First-principles data

## monoclinic Al4GaBP6 (Cm)
evGW0@r2SCAN results
theoretical bandgap energy: 2.07 eV

## rhombohedral Fe3MnSi4 (R3), -0.8% (0001) biaxial strain
PBEsol results
remark: doubtful
E_strained − E_unstrained: 2.362 meV/atom

## Li2SrPH (Cmcm)
HSE06 results
remark: doubtful: it includes the strain energy of another functional's geometry
E_form: -0.82 eV/atom

## tetragonal GaSe (I4/mmm)
PBEsol+D3(BJ) results
mean atomic volume: 19.2 Å^3/atom
expt.: GaSe (P63/mmc): volume 24.24 Å³/atom (diffraction)